Calculated properties

Ti7TaC4 (R3m); GFN1-xTB (tight binding); shear modulus (Hill average) 96.32 GPa; Young's modulus (Hill average) 249.8 GPa; elastic constant C11 332.7 GPa; elastic constant C12 144.9 GPa; elastic constant C13 132.4 GPa; elastic constant C33 361.0 GPa
TaFePtPd (I-4m2); PET-OMat-S (machine-learned potential); shear modulus (Hill average) 82.10 GPa; Young's modulus (Hill average) 206.0 GPa; elastic constant C11 222.1 GPa; elastic constant C12 142.8 GPa; elastic constant C13 96.52 GPa; elastic constant C33 172.2 GPa
TiNbCN (Pmm2); MACE-MPA-0 (machine-learned potential); shear modulus (Hill average) 87.34 GPa; Young's modulus (Hill average) 236.9 GPa; Poisson's ratio (Hill average) 0.356; longitudinal speed of sound in a polycrystal 7.833 km/s; transverse speed of sound in a polycrystal 3.702 km/s; elastic Debye temperature 560.0 K [observed: TiNbCN (alloy, Fm-3m): Young's modulus 460 GPa (sound velocity), Poisson's ratio 0.22 (sound velocity)]
SrOsRuO6 (P312); SOGGA11; shear modulus (Hill average) 32.77 GPa; Young's modulus (Hill average) 86.77 GPa; highest zone-centre vibration of the computed cell 643.2 cm⁻¹; energy of mixing from SrRu2O6 and SrOs2O6 in the P-31m structure -11.87 meV/atom; Poisson's ratio (Hill average) 0.324; longitudinal speed of sound in a polycrystal 4.616 km/s
Ag2ZnVTe4 (I-4); PET-OMat-S (machine-learned potential); shear modulus (Hill average) 10.69 GPa; Young's modulus (Hill average) 29.56 GPa; elastic constant C11 52.53 GPa; elastic constant C12 38.39 GPa; elastic constant C13 36.65 GPa; elastic constant C33 48.53 GPa
Zr2GaC (R3m); PET-MAD-S 1.6 (machine-learned potential); shear modulus (Hill average) 83.62 GPa; Young's modulus (Hill average) 203.7 GPa; elastic constant C11 255.4 GPa; elastic constant C12 66.31 GPa; elastic constant C13 53.60 GPa; elastic constant C33 229.2 GPa
HfTi2GeC4 (P3m1); PET-OMat-S (machine-learned potential); shear modulus (Hill average) 51.49 GPa; Young's modulus (Hill average) 138.7 GPa; elastic constant C11 243.7 GPa; elastic constant C12 124.3 GPa; elastic constant C13 124.0 GPa; elastic constant C33 161.2 GPa
Li2MgThTe4 (P2/m); PBEsol; shear modulus (Hill average) 18.97 GPa; Young's modulus (Hill average) 48.22 GPa; Poisson's ratio (Hill average) 0.271; longitudinal speed of sound in a polycrystal 3.203 km/s; transverse speed of sound in a polycrystal 1.794 km/s
strontium metavanadate (C2/m); CHGNet 0.3.0 (machine-learned potential); shear modulus (Hill average) 12.39 GPa; Young's modulus (Hill average) 34.78 GPa; Poisson's ratio (Hill average) 0.404; longitudinal speed of sound in a polycrystal 5.047 km/s; transverse speed of sound in a polycrystal 2.024 km/s; elastic Debye temperature 263.3 K
Nb2Mo2VCr3C4 (I4mm); SevenNet-0 (machine-learned potential); shear modulus (Hill average) 70.47 GPa; Young's modulus (Hill average) 195.0 GPa; highest zone-centre vibration of the computed cell 730.8 cm⁻¹; energy of mixing from NbMoCr2C2 and NbMoV2C2 in the P4mm structure -0.183 meV/atom; Poisson's ratio (Hill average) 0.384; longitudinal speed of sound in a polycrystal 6.930 km/s
LiTaRuGe (F-43m); PET-MAD-S 1.6+D3(BJ) (machine-learned potential); shear modulus (Hill average) 77.67 GPa; Young's modulus (Hill average) 205.0 GPa; elastic constant C11 244.1 GPa; elastic constant C12 162.3 GPa; elastic constant C44 119.2 GPa; Poisson's ratio (Hill average) 0.320
ScZr2Si (I-4m2); PET-OMAD-S (machine-learned potential); shear modulus (Hill average) 45.18 GPa; Young's modulus (Hill average) 117.1 GPa; elastic constant C11 137.2 GPa; elastic constant C12 98.86 GPa; elastic constant C13 61.26 GPa; elastic constant C33 146.2 GPa
NaInS2 (C2); PET-MAD-S 1.6 (machine-learned potential); shear modulus (Hill average) 18.30 GPa; Young's modulus (Hill average) 46.94 GPa; Poisson's ratio (Hill average) 0.282; longitudinal speed of sound in a polycrystal 4.071 km/s; transverse speed of sound in a polycrystal 2.241 km/s; elastic Debye temperature 261.5 K
LaRuGa5 (P4/mmm); PET-OMAD-S (machine-learned potential); shear modulus (Hill average) 49.15 GPa; Young's modulus (Hill average) 124.3 GPa; elastic constant C11 154.9 GPa; elastic constant C12 38.25 GPa; elastic constant C13 59.40 GPa; elastic constant C33 170.6 GPa
Ti2Ir3Al (P4/mmm); PET-OMat-S (machine-learned potential); shear modulus (Hill average) 86.84 GPa; Young's modulus (Hill average) 230.2 GPa; elastic constant C11 377.6 GPa; elastic constant C12 116.2 GPa; elastic constant C13 168.3 GPa; elastic constant C33 317.8 GPa
TiV2Si2 (P4/mbm); PET-MAD-S 1.6 (machine-learned potential); shear modulus (Hill average) 118.3 GPa; Young's modulus (Hill average) 284.7 GPa; elastic constant C11 334.1 GPa; elastic constant C12 89.05 GPa; elastic constant C13 81.77 GPa; elastic constant C33 272.4 GPa
Ta4NbMoC3 (P3m1); MACE-MPA-0 (machine-learned potential); shear modulus (Hill average) 108.0 GPa; Young's modulus (Hill average) 286.1 GPa; elastic constant C11 449.1 GPa; elastic constant C12 162.5 GPa; elastic constant C13 179.7 GPa; elastic constant C33 501.4 GPa
magnesium tin nitride (P3m1); PET-OMAD-S (machine-learned potential); shear modulus (Hill average) 59.60 GPa; Young's modulus (Hill average) 153.7 GPa; elastic constant C11 221.5 GPa; elastic constant C12 96.21 GPa; elastic constant C13 65.23 GPa; elastic constant C33 203.7 GPa
MgBeAsH (P3m1); PBEsol; shear modulus (Hill average) 38.75 GPa; Young's modulus (Hill average) 98.07 GPa; elastic constant C11 150.0 GPa; elastic constant C12 68.97 GPa; elastic constant C13 28.08 GPa; elastic constant C33 102.3 GPa
CuGe2As3 (Cc); PET-MAD-S 1.6 (machine-learned potential); shear modulus (Hill average) 32.84 GPa; Young's modulus (Hill average) 84.39 GPa; Poisson's ratio (Hill average) 0.285; longitudinal speed of sound in a polycrystal 4.484 km/s; transverse speed of sound in a polycrystal 2.459 km/s; elastic Debye temperature 290.9 K
Rb4OBrI (I4mm); PBEsol; shear modulus (Hill average) 6.35 GPa; Young's modulus (Hill average) 16.47 GPa; elastic constant C11 30.22 GPa; elastic constant C12 4.40 GPa; elastic constant C13 6.39 GPa
Hf4CoP (I422); PET-OMat-S (machine-learned potential); shear modulus (Hill average) 51.02 GPa; Young's modulus (Hill average) 135.6 GPa; elastic constant C11 204.9 GPa; elastic constant C12 115.6 GPa; elastic constant C13 92.54 GPa; elastic constant C33 182.2 GPa
SrCa3Rh (Pm-3m); PET-OMAD-S (machine-learned potential); shear modulus (Hill average) 18.16 GPa; Young's modulus (Hill average) 44.39 GPa; elastic constant C11 63.87 GPa; elastic constant C12 8.04 GPa; elastic constant C44 13.52 GPa; Poisson's ratio (Hill average) 0.222
K2Li2SeTe (P4mm); PET-MAD-S 1.6 (machine-learned potential); shear modulus (Hill average) 14.68 GPa; Young's modulus (Hill average) 36.38 GPa; elastic constant C11 49.39 GPa; elastic constant C12 6.42 GPa; elastic constant C13 15.89 GPa; elastic constant C33 34.73 GPa
TiMoSi2 (Immm); MACE-MPA-0 (machine-learned potential); shear modulus (Hill average) 77.66 GPa; Young's modulus (Hill average) 207.4 GPa; Poisson's ratio (Hill average) 0.335; longitudinal speed of sound in a polycrystal 7.349 km/s; transverse speed of sound in a polycrystal 3.659 km/s; elastic Debye temperature 503.5 K
CsRbLi2Sn2S4 (Cm); MACE-MPA-0 (machine-learned potential); shear modulus (Hill average) 4.44 GPa; Young's modulus (Hill average) 12.03 GPa; Poisson's ratio (Hill average) 0.356; longitudinal speed of sound in a polycrystal 2.444 km/s; transverse speed of sound in a polycrystal 1.157 km/s; elastic Debye temperature 124.8 K
wurtzite magnesium selenide (P63mc); r²SCAN; shear modulus (Hill average) 17.61 GPa; Young's modulus (Hill average) 47.33 GPa; energy relative to the zinc blende structure -5.18 meV/atom; Poisson's ratio (Hill average) 0.344; longitudinal speed of sound in a polycrystal 4.752 km/s
Sn2PbSiO8 (C2/m); PET-OMAD-S (machine-learned potential); shear modulus (Hill average) 93.59 GPa; Young's modulus (Hill average) 239.7 GPa; Poisson's ratio (Hill average) 0.280; longitudinal speed of sound in a polycrystal 6.473 km/s; transverse speed of sound in a polycrystal 3.576 km/s; elastic Debye temperature 527.8 K
YAlCO (P63mc); MACE-MPA-0+D3(BJ) (machine-learned potential); shear modulus (Hill average) 93.52 GPa; Young's modulus (Hill average) 233.9 GPa; elastic constant C11 296.2 GPa; elastic constant C12 98.75 GPa; elastic constant C13 98.77 GPa; elastic constant C33 230.6 GPa
Ca2IrRhN2 (Pmmm); PET-OMat-S (machine-learned potential); shear modulus (Hill average) 51.10 GPa; Young's modulus (Hill average) 131.0 GPa; Poisson's ratio (Hill average) 0.282; longitudinal speed of sound in a polycrystal 5.003 km/s; transverse speed of sound in a polycrystal 2.757 km/s; elastic Debye temperature 358.6 K
PtSi (P4/nmm); PET-OMAD-S (machine-learned potential); shear modulus (Hill average) 70.12 GPa; Young's modulus (Hill average) 187.8 GPa; elastic constant C11 226.3 GPa; elastic constant C12 179.3 GPa; elastic constant C13 143.7 GPa; elastic constant C33 397.4 GPa
Cu2ZnCl4 (I-42m); GFN1-xTB (tight binding); shear modulus (Hill average) 6.98 GPa; Young's modulus (Hill average) 18.87 GPa; elastic constant C11 24.08 GPa; elastic constant C12 17.27 GPa; elastic constant C13 19.88 GPa